Formula, Space group, System, Functional, Cell volume per atom [A^3/atom], observed
double perovskite CoLa2MnO6, P21/c, -, PBE+U, 12, -
ordered Ga0.5Al0.5P, P-4m2, -, rSCAN, 21, -
MgAlCH, P4/mmm, +0.75% uniaxial strain along [110], PBE+D3, 10, -
ilmenite-type LiNbO3, -, -, revPBE, 12, volume = 11.26 Å³/atom (diffraction)
WN, P63mc, -1.2% biaxial strain in the (10-10) plane, GGA-PBEsol, 12, unstrained WN (P-6m2): volume = 10.23 Å³/atom (diffraction)
Sc2YN3, Immm, -, MACE-MPA-0 (machine-learned potential), 13, -
GaTh, Pnma, -, PET-MAD-S 1.6 (machine-learned potential), 25, volume = 25.58 Å³/atom (diffraction)
Cr10FeSb6, P-31m, -, GGA-PBE, 17, -
Mn6NbO12, R-3, -, PBE+U, 11, -
B2NSb, Cmm2, -, PBE+D3(BJ), 15, -
Al2CoW, P4/mmm, -, GGA-PBEsol, 13, -
BiSn, I-4m2, +1.2% biaxial strain in the (100) plane, PET-OMat-S (machine-learned potential), 32, -
AlS2Se2Ta, Pm, -, PBE+D3(BJ), 21, -
ordered Ga0.4Al0.6Sb, Imm2, -1.5% biaxial strain in the (100) plane, GGA-PBEsol, 28, -
SSeSn, P63mc, -, PBE+D3(BJ), 23, -
TiTa2NbC4, R3m, -2% biaxial strain in the (0001) plane, PET-MAD-S 1.6 (machine-learned potential), 11, -
HfTi3, Imm2, -1.2% uniaxial strain along [100], GGA-PBEsol, 18, -
α-CaF2, -, +0.75% uniaxial strain along [110], r²SCAN, 14, unstrained CaF2 (Fm-3m): volume = 13.58 Å³/atom (diffraction)
ordered Sc0.5In0.5N, R-3m, -1% biaxial strain in the (10-10) plane, GGA-PBE, 12, -
O3SrZr, Pnma, +0.75% uniaxial strain along [010], rigid-ion Morse (force field), 14, unstrained O3SrZr (Pnma): volume = 13.79 Å³/atom (diffraction)
antifluorite Mg2Pb, -, -1.5% biaxial strain in the (001) plane, GGA-PBE, 27, unstrained Mg2Pb (Fm-3m): volume = 26.62 Å³/atom (diffraction)
ordered W0.5Mo0.5Al5, P312, +1% biaxial strain in the (0001) plane, EAM (force field), 17, -
AlB2-type B2Hf, P6/mmm, +2.4% biaxial strain in the (0001) plane, PW91, 10, unstrained B2Hf (P6/mmm): volume = 9.90 Å³/atom (diffraction)
hcp La, P63/mmc, -, PET-OMat-S (machine-learned potential), 38, La (Fm-3m): volume = 37.13 Å³/atom (diffraction)